Calculated properties

Calculations on Li₇CuFe₂O₁₀ (space group #5) with r2SCAN+U yield an energy of formation of -1.7 eV/atom.
When CoCl2 (R-3m) is measured, the volume is 21.09 Å³/atom (diffraction). With r2SCAN+U, we obtain for CoCl₂ (space group #227) a volume of 21 Å³/atom.
Calculations on MgAuScS₃ (space group #160) with r2SCAN+rVV10 yield a density of 4.75 g/cm³, an energy above competing phases of 65 meV/atom and a cohesive energy of 4.62 eV/atom.
Calculations on Tl4MgI6 (space group Im-3m) with r2SCAN+rVV10 yield a density of 5.63 g/cm³, an energy above competing phases of 87 meV/atom and a cohesive energy of 2.59 eV/atom.